Simulation summary

tetragonal Zn4Cu6VTa in I4/mmm, no. 139, +2.4% shear strain between [110] and [001] by PET-OMAD-S (machine-learned potential) (remark: without LO-TO splitting) => top optical phonon 260 cm-1
Fe5Pt in Cmmm by r2SCAN (remark: without LO-TO splitting) => top optical phonon 297 cm-1
tetragonal Ca4CsP2As in P4/mmm, no. 123 by MACE-MPA-0 (machine-learned potential) (remark: without LO-TO splitting) => top optical phonon 231 cm-1
SnSe in P3m1, +1.2% biaxial strain in the (0001) plane by LDA (remark: doubtful: it relaxed to a cell whose proportions differ from the given one's by over 8%; without LO-TO splitting) => top optical phonon 152 cm-1
tetragonal AgPd2W in P4/mmm, no. 123 by MACE-MPA-0 (machine-learned potential) (remark: without LO-TO splitting) => top optical phonon 169 cm-1
monoclinic Li3H3N2 in Pm, no. 6 by r2SCAN (remark: without LO-TO splitting) => top optical phonon 3465 cm-1
rhombohedral GaAgSe2 in R-3m, no. 166, on the lattice of AgInSe2 by MACE-MPA-0 (machine-learned potential) (remark: without LO-TO splitting) => top optical phonon 139 cm-1; vs measured: unstrained GaAgSe2 (I-42d): highest zone-centre phonon = 252 cm⁻¹ (by infrared spectroscopy)
orthorhombic AlCuTa in Imma, no. 74 by EAM (force field) (remark: doubtful: it relaxed to a cell whose proportions differ from the given one's by over 8%; without LO-TO splitting) => top optical phonon 445 cm-1
monoclinic ordered AgGaS0.5Te1.5 in C2, no. 5, at 1.5 GPa by HSE06 (remark: without LO-TO splitting) => top optical phonon 332 cm-1
triclinic Ga4In2NP4As in P1, no. 1, -1% biaxial strain in the (100) plane by PET-OMAD-S+D3(BJ) (machine-learned potential) (remark: without LO-TO splitting) => top optical phonon 556 cm-1
trigonal Ni2LaMgSb2 in P-3m1, no. 164, on the lattice of MgLaNi2As2 by HSE06 (remark: without LO-TO splitting) => top optical phonon 327 cm-1
monoclinic CuLaSe2 in C2/m, no. 12 by PBEsol (remark: without LO-TO splitting) => top optical phonon 199 cm-1
tetragonal Ga2In2BAs5 in I-4m2, no. 119, +1.5% uniaxial strain along [110] by GFN1-xTB (tight binding) (remark: without LO-TO splitting) => top optical phonon 517 cm-1
Rb2Li2MgZnSe4 in C222 by PBEsol (remark: without LO-TO splitting) => top optical phonon 420 cm-1
KCuSe in Cmcm by r2SCAN (remark: without LO-TO splitting) => top optical phonon 314 cm-1
CsI2 in C2/m by PBE0 (remark: without LO-TO splitting) => top optical phonon 173 cm-1